With rev-vdW-DF2, we obtain for orthorhombic Sn₂AsBr (Pmn2₁) a conduction-band effective mass of 0.22 m_0. Calculations on trigonal Zn₂SeS (P3m1) with PBE0+D3(BJ)-ATM yield a computed band gap of 3.29 eV. With vdW-DF-cx, we obtain for the neutral point defect V_N (next to 3 Ge and 1 Si) in rhombohedral SiGe₅N₈ (R-3m) (28-atom host supercell, chemical potentials taken from the elemental phases) (remark: doubtful: it includes the strain energy of another functional's geometry) a formation energy E_f of 2.77 eV. With PBE, we obtain for LaFeSi (P4/nmm) (remark: doubtful) a density of electronic states g(E) within roughly 0.4 eV on either side of the Fermi level of 0.821 states/eV per atom. With r2SCAN+rVV10, we obtain for the neutral point defect V_O (3-fold site) in manganite (HMnO₂) (32 atoms/cell) a total spin magnetic moment of the cell of 0.000 Bohr magnetons and a largest on-site spin moment of 3.777 Bohr magnetons. With PBE+D3(BJ), we obtain for wurtzite CuCl (P6₃mc) a computed band gap of 0.23 eV. As measured, CuCl (F-43m) has a band gap of 3.31 eV. With HSE06@PBE, we obtain for LaYTa2O8 (C2) a computed band gap of 5.99 eV. Calculations on the point defect Bi_Se in defect chalcopyrite HgGa₂Se₄ (I-4) (doped with 5% bismuth) with PBEsol (remark: doubtful: the moment doesn't fit the electron count, so bands are partly filled on this k-mesh) yield a computed largest spacing between adjacent energy levels near the Fermi level of 0.224 eV and a computed E_LUMO − E_HOMO of 0.000 eV. In the lab, undoped HgGa2Se4 (I-4) shows a band gap of 1.95 eV. Calculations on zinc-blende CdSe (F-43m) with PET-MAD-S 1.6+D3(BJ) (machine-learned potential) yield a speed of sound (longitudinal, polycrystalline) of 3.531 km/s, a transverse sound velocity vt of the polycrystalline aggregate of 1.613 km/s and a Debye temperature ΘD from the average sound velocity of 177.4 K. Experiment gives CdSe (P63mc) a longitudinal speed of sound of 3.86 km/s (single crystal, 300 K, piezoelectrically active mode), a transverse speed of sound of 1.622 km/s (polycrystal, 295 K, ultrasonic pulse-echo) and a Debye temperature of 180 K. With PBE, we obtain for the point defect In_Mg (12-fold site) in hexagonal Mg₁₇La₂ (P6₃/mmc) (on 1 of 34 sublattice sites) a density of electronic states g(E) within roughly 0.4 eV on either side of the Fermi level of 0.449 states/eV per atom. With LDA, we obtain for monoclinic Si₅C₃SnGe (Cm) an average volume per atom of 13.9 Å³/atom. Calculations on a neutral Cs vacancy in CsCd4As3 (R-3m) (32-atom cell) with r²SCAN yield an average outward breathing displacement of the defect's nearest neighbours of -0.015 Å and a largest displacement magnitude among host-lattice atoms of 0.057 Å. Calculations on the (001) surface of orthorhombic CaTiO3 (Pnma) (8.0 Å film) with r²SCAN yield an electron affinity (EA) of 3.69 eV. With PBEsol, we obtain for the neutral point defect V_Al (site 2 of 3) in monoclinic ScAl₃O₆ (Cm) (30 atoms/cell) an average outward breathing displacement of the defect's nearest neighbours of 0.144 Å and a largest displacement magnitude among host-lattice atoms of 0.350 Å. With LDA, we obtain for tetragonal rutile VO₂ (remark: doubtful: it includes the strain energy of another functional's geometry) an E_form of -2.77 eV per atom. In the lab, VO2 (P42/mnm) shows a formation enthalpy of -713 kJ/mol (tetragonal). Calculations on a two-dimensional (2D) nanosheet of monoclinic HfZrS₄ (P2/m) (1-layer) with PET-OMAD-S+D3(BJ) (machine-learned potential) yield an energy of cleavage of 0.67 J m-2. Calculations on CuAu-ordered Ga₂AsP with PBE yield a volumetric mass density of 4.582 g/cm3, a ⟨dNN⟩ of 2.420 Å, an average nearest-neighbor distance around As (CN = 4) of 2.465 Å and an average nearest-neighbor distance around P (CN = 4) of 2.405 Å. Calculations on the point defect Br_Cl in SiS2-type BeCl₂ (on 1 of 20 sublattice sites) with HSE06@PBE yield a computed largest spacing between adjacent energy levels near the Fermi level of 7.522 eV and a computed E_LUMO − E_HOMO of 7.522 eV. With optB88-vdW, we obtain for the neutral point defect V_Hf in trigonal HfSeTe (P3m1) (27-atom host supercell, chemical potentials taken from the elemental phases) (remark: doubtful: it includes the strain energy of another functional's geometry) a formation energy E_f of 4.32 eV. Calculations on the rhombohedral InGa₂Al₂Sb₅(11-20) surface (R3m) (thickness t = 4.4 Å) with r²SCAN yield a computed band gap of 1.46 eV. With HSE06, we obtain for the neutral point defect V_Sn in tetragonal Cs₂SnBrI₅ (I4mm) (36 atoms/cell) a computed largest spacing between adjacent energy levels near the Fermi level of 1.160 eV and a computed E_LUMO − E_HOMO of 1.160 eV. As measured, Cs2SnBrI5 (alloy, Fm-3m) has a band gap of 1.38 eV (film, optical absorption edge). Calculations on the monoclinic TiMo₂(010) surface (P2₁/m) (thickness t = 6.6 Å) with PET-OMat-S (machine-learned potential) yield a specific surface energy of 2.40 J m-2. Calculations on the point defect Sb_Se (site 1 of 4) in trigonal TaWS₂Se₂ (P3m1) (on 1 of 12 sublattice sites) with PET-OMat-S (machine-learned potential) (remark: doubtful: it includes the strain energy of another functional's geometry) yield a substitution energy of 2.02 eV. With r²SCAN, we obtain for a two-dimensional (2D) nanosheet of β-GaS (P6₃/mmc) (1-layer) a computed min. direct gap of 3.324 eV. Experiment gives bulk GaS (P63/mmc) a smallest direct gap of 2.92 eV (modulated reflectance at room temperature).